{"compound": "orthorhombic perovskite AgNbO₃", "space_group": "Pbcm", "system": "structure relaxed at the r²SCAN level", "method": "B3LYP", "calculated band gap [eV]": 3.52, "expt.": "band gap = 2.8 eV (polycrystal, UV-vis absorption)"}
{"compound": "Yb", "space_group": "Fm3̄m", "method": "vdW-DF-cx", "lattice constant a [Å]": 5.066, "expt.": "a = 5.46 Å (fcc, 298 K)"}
{"compound": "CoP", "space_group": "Pnma", "method": "vdW-DF2", "net moment [μB/atom]": 0.14}
{"compound": "CeIn₅Rh", "space_group": "P4/mmm", "method": "r2SCAN+D3", "volume [Å³/atom]": 23.2}
{"compound": "O₅Sb₂", "space_group": "C2/c", "method": "AM05", "lattice constant a [Å]": 12.746, "lattice constant b [Å]": 4.845, "lattice constant c [Å]": 5.472, "cell angle β [degrees]": 103.59, "expt.": "a = 12.65, b = 4.78, c = 5.42 Å (powder, X-ray diffraction, on the paper's own axes)"}
{"compound": "B2 CsI", "method": "HSEsol", "remark": "without LO-TO splitting", "top optical phonon [cm-1]": 56, "expt.": "highest zone-centre phonon = 63.71 cm⁻¹ (measured phonon dispersion)"}
{"compound": "In₄Se₃", "space_group": "Pnnm", "method": "B3LYP", "remark": "it relaxed far from the starting structure", "calculated band gap [eV]": 1.40, "expt.": "band gap = 0.65 eV"}
{"compound": "B₃Cr₅", "space_group": "I4/mcm", "method": "r2SCAN+D3", "energy of formation [eV/atom]": -0.31, "expt.": "formation enthalpy = -248.9 kJ/mol (tetragonal, 298 K)"}
{"compound": "NaCl-type AgF", "method": "vdW-DF2", "energy of formation [eV/atom]": -1.26, "expt.": "formation enthalpy = -48.5 kcal/mol (NaCl type, 298 K)"}
{"compound": "Na7Co2O6", "space_group": "C2/c", "method": "DFT-PBE", "volume [Å³/atom]": 14.7, "expt.": "volume = 14.47 Å³/atom (diffraction)"}
{"compound": "B₃Ca₄GdO₁₀", "space_group": "Cm", "method": "r2SCAN+D4", "calculated least direct gap [eV]": 4.99}
{"compound": "2H-MoSe₂", "method": "r2SCANh", "elastic constant C33 [GPa]": 20.2, "elastic constant C44 [GPa]": 7.8, "elastic constant C66 [GPa]": 68.1, "expt.": "C33 = 54.9 GPa (femtosecond pump-probe), C44 = 17.75 GPa (Raman spectroscopy), C66 = 71 GPa (single crystal, micro-Brillouin light scattering)"}
{"compound": "rock-salt CNb", "space_group": "Fm3̄m", "method": "OFR2", "remark": "the same as its TO mode, since it is a metal in this method", "LO phonon at Γ [cm⁻¹]": 521}
{"compound": "monoclinic GeP", "space_group": "C2/m", "method": "r2SCAN0", "lattice constant a [Å]": 16.596, "lattice constant b [Å]": 3.604, "lattice constant c [Å]": 9.696, "cell angle β [degrees]": 108.23, "expt.": "a = 15.14, b = 3.638, c = 9.19 Å (on the paper's own axes)"}
{"compound": "cubic perovskite CoF₃Rb", "method": "r2SCAN+U, harmonic", "remark": "without LO-TO splitting", "top optical phonon [cm-1]": 393, "expt.": "highest zone-centre phonon = 372.6 cm⁻¹ (infrared reflectivity fit)"}
{"compound": "B₆Ba₂H₄O₁₃", "space_group": "P2₁", "method": "B3LYP", "volume [Å³/atom]": 10.3, "expt.": "volume = 9.86 Å³/atom (296 K, diffraction)"}
{"compound": "sellaite (F₂Mg)", "method": "PET-OMat (a learned potential that was trained on PBE), at its own relaxed structure and not DFT's", "volume [Å³/atom]": 11.4, "expt.": "volume = 10.88 Å³/atom (diffraction)"}
{"compound": "rock-salt CHf", "method": "r2SCAN+D3", "volume [Å³/atom]": 12.4}
{"compound": "Bi₂Pb₃S₆", "space_group": "Cmcm", "method": "revTPSS", "energy of formation [eV/atom]": -0.47}
{"compound": "hcp Er", "method": "BEEF-vdW", "remark": "4f moments left out", "spin moment of Er [μB]": 0.00, "expt.": "ordered moment = 9 μB (hcp, for Er, neutron diffraction)"}
{"compound": "Ga₃Sc₅", "space_group": "P6₃/mcm", "method": "r2SCAN+rVV10", "net moment [μB/atom]": 0.00}
{"compound": "AsBrHg₃S₄", "space_group": "P6₃mc", "method": "PBE0", "calculated least direct gap [eV]": 3.36}
{"compound": "diamond (C)", "method": "revTPSS", "lattice constant a [Å]": 3.561, "expt.": "a = 3.567 Å (diamond, 298 K, recovered after high-pressure laser heating, powder XRD)"}
{"compound": "delafossite AgInO2", "space_group": "R-3m", "method": "SCAN", "calculated least direct gap [eV]": 1.49, "expt.": "smallest direct gap = 3.0 eV (3-layer polytype, powder, diffuse reflectance)"}